selenium (Se) [No. 152], shear strain of +2.25% between the [11-20] and [0001] directions by rev-vdW-DF2 -> lowest optical phonon at the zone centre (negative if imaginary) 121.0 cm⁻¹
Ti-Nb-Mn compound TiNb2Mn3 [No. 123] by HSE -> calculated band gap 0.0 eV
Cu2CaGeS2Te2 [No. 42] by SevenNet-l3i5 (machine-learned potential) -> formation energy -0.6 eV/atom
InCdBiBr4Cl2 [No. 5] by r²SCAN+SOC -> electron effective mass 1.04 m_e
Ba-La-Zn compound BaLa2Zn2 [No. 65] by GGA-PBEsol -> bulk modulus 24 GPa
Ti4IrPt3Ge4 (titanium iridium platinum germanide) [No. 215] by GGA-PBEsol -> formation energy -0.8 eV/atom
Hg2Zn3Se4Te [No. 160], at a pressure of 2 GPa by r²SCAN -> volume 26 Å³/atom
Co-Ni-Al compound Co2NiAl3 [No. 12] by HSE -> density of states within about 0.2 eV of the Fermi level 0.220 states/eV per atom
Rh2PdAuNi4Ge4 [No. 107], +1.6% (001) biaxial strain, out-of-plane dimension fixed by PET-OMAD-S (machine-learned potential) -> energy relative to the unstrained cell 8.038 meV/atom, mean in-plane stress, positive in tension 5.844 GPa
AlB2-type YB2 [P6/mmm] by r²SCAN -> volume 12 Å³/atom [experiment: volume = 12.12 Å³/atom (diffraction)]
Sr2PtAl [R3m], -1% uniaxial strain along [11-20] by r²SCAN+SOC -> density of states within about 0.2 eV of the Fermi level 0.772 states/eV per atom, mean Fermi velocity 4.211 10⁵ m/s
Ga3AlBAs5 [R3m], on the lattice of Ga3AlBP5 by HISS+SOC -> calculated band gap 1.3 eV
CsLiGeF6 [No. 149], +3% isotropic strain within the (0001) plane by GGA-PBEsol -> volume 17 Å³/atom
Zr5ScRu2Pt4 [I4mm] by r²SCAN -> formation energy -0.9 eV/atom
Cu2SiS3 [No. 36], uniaxially strained by +2% along [100] by WC -> energy relative to the unstrained cell 2.150 meV/atom, uniaxial stress, positive in tension 2.110 GPa
B3 beryllium selenide, shear strain of +4.5% between the [001] and [110] directions by r²SCAN -> energy relative to the unstrained cell 7.645 meV/atom, shear stress 3.153 GPa
SrCdSbH [No. 156], in the unit cell of SrZnSbH by HLE17 -> calculated smallest direct gap 2.070 eV
Ti4PAsBiSb [No. 10], -1.5% isotropic strain within the (001) plane by r²SCAN -> volume 19 Å³/atom
PbZn4SSe4 [No. 160] by HSE -> electron effective mass 0.88 m_e
Ti2Ru3IrAl2 [P4/mmm] by GGA-PBEsol -> resistivity at 300 K 8 μΩ cm
Ca2ZnSnN [P4/mmm], on the lattice of Ca2MgSnN by AM05 -> density of states within about 0.2 eV of the Fermi level 0.557 states/eV per atom
RbAuC2 [P4/mmm], -1.5% uniaxial strain along [001] by TPSS -> calculated smallest direct gap 2.140 eV
Sr-Ca-Pt-Ga compound SrCa3Pt4Ga2 [No. 5] by BEEF-vdW -> volume 23 Å³/atom
Ba2SiF8 [No. 12] by r²SCAN+D3(BJ) -> volume 16 Å³/atom
Ta6C5 (tantalum carbide) [No. 12] by r²SCAN (remark: without LO-TO splitting) -> highest zone-center phonon 719 cm-1
CrGaNbVO8 [No. 8] by r²SCAN -> highest zone-centre vibration of the computed cell 928.2 cm⁻¹, largest spin moment on one atom 2.489 μB, energy of mixing from CrGaV2O8 and CrGaNb2O8 in the C2/m structure 9.367 meV/atom
BaCoO2 (barium cobalt oxide) [No. 63] by r²SCAN -> density 5.852 g/cm³, mean distance to the nearest neighbour 2.041 Å, lattice constant a 4.095 Å, lattice constant b 16.29 Å, lattice constant c 3.885 Å, mean distance from the Co site to its 4 nearest neighbours 1.895 Å
Hf-Au compound Hf3Au2 [No. 139] by r²SCAN+SOC -> density of states within about 0.2 eV of the Fermi level 0.995 states/eV per atom
SnPb3Se2Te2 [No. 42] by PET-OMat-S (machine-learned potential) -> highest zone-centre vibration of the computed cell 118.3 cm⁻¹, energy of mixing from Pb2SeTe and Sn2SeTe in the Pmm2 structure 0.837 meV/atom
ordered Mg0.5Zn0.5S [No. 160], -3% isotropic strain within the (0001) plane by PBEsol on HSE06 bands+SOC -> electron mobility at 300 K (mean over directions) 335.7 cm²/(V s), electron mobility at 300 K (in the strained plane, on average) 325.6 cm²/(V s), electron mobility at 300 K (normal to the strained plane) 355.8 cm²/(V s), hole mobility at 300 K (mean over directions) 26.36 cm²/(V s), hole mobility at 300 K (in the strained plane, on average) 35.50 cm²/(V s), hole mobility at 300 K (normal to the strained plane) 8.081 cm²/(V s)
Pd-Cu-Al compound Pd4CuAl3 [No. 123] by HSE (remark: doubtful: it includes the strain energy of another functional's geometry) -> formation energy -0.9 eV/atom
Pt4Pd6LiAu [I4/mmm] by BEEF-vdW -> calculated band gap 0.0 eV